Calculated properties

r²SCAN predicts that TiCr4Mo2 (R-3m) has a cell volume per atom of 13 A^3/atom. When VPt3 (Pm-3m) is measured, the volume is 14.49 Å³/atom (diffraction). r²SCAN predicts that VPt3 (Pmmn, No. 59) has a cell volume per atom of 15 A^3/atom. As measured, SeO2 (P42/mbc) at ambient pressure has a volume of 14.58 Å³/atom (139 K, diffraction). rev-vdW-DF2 predicts that SeO2 (Pmc21, No. 26) (under 4 GPa pressure) has a cell volume per atom of 13 A^3/atom. PET-OMat-S (machine-learned potential) gives CdHgS2 (Pna21, No. 33) (+0.75% isotropic strain within the (001) plane) a cell volume per atom of 27 A^3/atom. In the lab, CeAu2Si2 (I4/mmm) shows a volume of 19.16 Å³/atom (diffraction). DFT-LDA predicts that CeAu2Si2 (I4/mmm, No. 139) has a cell volume per atom of 18 A^3/atom. Experimentally, TiB2 (P6/mmm) has a volume of 8.55 Å³/atom (diffraction). rMS-RPBEl gives TiB2 (R-3m, No. 166) a cell volume per atom of 9 A^3/atom. SevenNet-0 (machine-learned potential) gives Mn3AuN (P-4m2, No. 115) (remark: doubtful) a cell volume per atom of 12 A^3/atom. vdW-DF gives In2Ti2O7 (C2/m, No. 12) (-2% isotropic strain within the (001) plane) a cell volume per atom of 14 A^3/atom. MACE-MPA-0 (machine-learned potential) predicts that CaZnSe2 (I-42d, No. 122) (remark: doubtful: it relaxed to a cell whose proportions differ from the given one's by over 8%) has a cell volume per atom of 27 A^3/atom. GGA-PBEsol gives LaRhPdSbAs (P4/nmm, No. 129) (-1.5% isotropic strain within the (001) plane) a cell volume per atom of 20 A^3/atom. PET-OMat-S (machine-learned potential) gives TaMnIr2 (Pmmm, No. 47) (under 4 GPa pressure) (remark: not the ground state) a cell volume per atom of 14 A^3/atom. GGA-PBEsol gives UNiP2 (P4/nmm, No. 129) (+1.5% isotropic strain within the (001) plane) a cell volume per atom of 15 A^3/atom.